1. vacancy-ordered double perovskite K₂SnBr₆ in Fm3̄m, +0.8% biaxial strain in the (001) plane: DFT (PBEsol) volume 32.6 Å³/atom
2. rhombohedral ordered Mg₀.₅Zn₀.₅O in R3̄m: LAK (remark: doubtful: it includes the strain energy of another functional's geometry) formation energy -2.33 eV/atom
3. trigonal KAgBr₂ in P3̄m1, +0.75% biaxial strain in the (0001) plane: CHGNet 0.3.0 (machine-learned potential) volume 30.4 Å³/atom
4. orthorhombic GeSi₂O₆ in C222, -2% biaxial strain in the (100) plane: DFT (PBEsol) (remark: doubtful) shortest distance from Ge to its first shell of neighbours 1.743 Å, longest distance from Ge to its first shell of neighbours 1.743 Å
5. rhombohedral ordered Sn₀.₃Si₀.₇ in R3m: TPSS (remark: doubtful: it includes the strain energy of another functional's geometry) formation energy 0.17 eV/atom
6. Si4GeSn3 in Cm: DFT (r2SCAN) lattice constant a 8.339 Å, lattice constant b 8.275 Å, lattice constant c 5.918 Å, density 4.400 g/cm³, mean distance to the nearest neighbour 2.486 Å, β of the conventional cell 90.16 °
7. orthorhombic Cu₂AuAg in Pmm2, +1% biaxial strain in the (001) plane: LDA (VWN) (remark: doubtful) density of states within about 0.2 eV of the Fermi level 0.291 states/eV per atom
8. rhombohedral NaBiTiSnO₆ in R3, -3% uniaxial strain along [11-20]: DFT (PBEsol) hole mass (harmonic mean over directions) 1.627 m_e, energy relative to the unstrained cell 6.275 meV/atom, uniaxial stress, positive in tension -5.173 GPa
9. hexagonal CrWN₂ in P6̄m2: PET-OMat-S (machine-learned potential) volume 9.6 Å³/atom
10. monoclinic Al₄PAsSb₂ in Cm, +2% biaxial strain in the (100) plane: HSE06@PBE calculated band gap 0.94 eV
11. monoclinic AlGaSe₃ in C2/m: DFT (PBEsol) mean distance from the Se site to its first shell of neighbours 2.524 Å
12. hexagonal PtSi in P6₃mc: DFT (r2SCAN) density of states within about 0.2 eV of the Fermi level 0.290 states/eV per atom, mean Fermi velocity 10.20 10⁵ m/s, energy relative to the Pnma structure 275.1 meV/atom
13. monoclinic ordered Sn₀.₁Si₀.₄Ge₀.₅ in Cm, +2.4% uniaxial strain along [001], other dimensions held: DFT (PBEsol) energy relative to the unstrained cell 6.094 meV/atom, uniaxial stress, positive in tension 3.593 GPa
14. Al4PAs3 in Pc: DFT (PBE) hole mass (harmonic mean over directions) 0.255 m_e, energy relative to the I-42m order 0.812 meV/atom
15. δ-GaSe, +4.5% biaxial strain in the (0001) plane: MACE-MPA-0+D3(BJ) (machine-learned potential) volume 26.3 Å³/atom; vs lab value: unstrained GaSe (P63mc): volume = 24.41 Å³/atom (diffraction)
16. β-Sn₃N₄: DFT (PBEsol) elastic constant C44 33.74 GPa
17. orthorhombic ordered W₀.₇₅Mo₀.₂₅S₂ in Imm2: PBE+D3(BJ) longest distance from W to its first shell of neighbours 2.407 Å
18. rhombohedral Zr₃Si₃N₈ in R3̄m: DFT (PBEsol) bulk modulus 231 GPa
19. trigonal NbCr₂CN₂ in P3m1: DFT (PBE) volume 9.2 Å³/atom
20. cubic ordered In₀.₇₅Al₀.₂₅P in P4̄3m, +2.4% biaxial strain in the (001) plane: GW (G0W0 from PBEsol) calculated band gap 1.43 eV; vs lab value: In0.75Al0.25P (alloy, P63mc): band gap = 2.05 eV (nanostructure, 300 K, cathodoluminescence)
21. trigonal Ge₂Ga₂Te₅ in P3̄m1, +1.2% biaxial strain in the (0001) plane: r2SCAN+rVV10 lattice constant a 4.139 Å, lattice constant c 16.49 Å, density 6.261 g/cm³, mean distance to the nearest neighbour 2.825 Å, shortest distance from Te to its first shell of neighbours 2.729 Å, longest distance from Te to its first shell of neighbours 3.080 Å
22. rutile HfO2 in P42/mnm: GW (G0W0 from PBE) calculated smallest direct gap 5.752 eV; vs lab value: HfO2 (phase not stated): smallest direct gap = 5.9 eV
23. Ti4Si3Ge in P2/m, +1.2% biaxial strain in the (001) plane: DFT (PBEsol) lattice constant a 4.340 Å, lattice constant b 3.661 Å, lattice constant c 7.468 Å, density 4.891 g/cm³, mean distance to the nearest neighbour 2.602 Å, shortest distance from Ge to its first shell of neighbours 2.649 Å
24. tetragonal Hf₂ZrCN₂ in I4mm: MACE-MPA-0 (machine-learned potential) formation energy -1.59 eV/atom
25. orthorhombic MnCoTe₂ in Pmma, -3% biaxial strain in the (001) plane: DFT (PBEsol) net magnetic moment 0.52 μB/atom
26. trigonal In₂AlP₃ in P3m1: PET-OMAD-S (machine-learned potential) volume 23.7 Å³/atom
27. rhombohedral Mg₂HfGeO₆ in R3: AM05 mean electron effective mass 0.49 m_e
28. hexagonal HfMoN₂ in P6̄m2: MACE-MPA-0 (machine-learned potential) (remark: doubtful: it relaxed to a cell whose proportions differ from the given one's by over 8%) shear modulus (Hill average) 84.16 GPa, Young's modulus (Hill average) 222.6 GPa, elastic constant C11 389.6 GPa, elastic constant C12 209.1 GPa, elastic constant C13 148.1 GPa, elastic constant C33 215.2 GPa
29. TiSe2O6 in P21/c, -1.5% biaxial strain in the (100) plane: SevenNet-0 (machine-learned potential) lowest optical phonon at the zone centre (negative if imaginary) 39.33 cm⁻¹
30. cubic Rb₂AgSbCl₆: PET-OMat-S (machine-learned potential) volume 31.1 Å³/atom
31. cubic WO₃, +2.4% uniaxial strain along [111]: DFT (PBE) volume 14.1 Å³/atom; vs lab value: unstrained WO3 (P21/c): volume = 13.22 Å³/atom (diffraction)
32. Ba2OTe in R-3m, +0.75% biaxial strain in the (11-20) plane: DFT (PBE) calculated smallest direct gap 1.510 eV; vs lab value: unstrained Ba2OTe (P4/nmm): band gap = 2.93 eV (single crystal, optical absorption edge)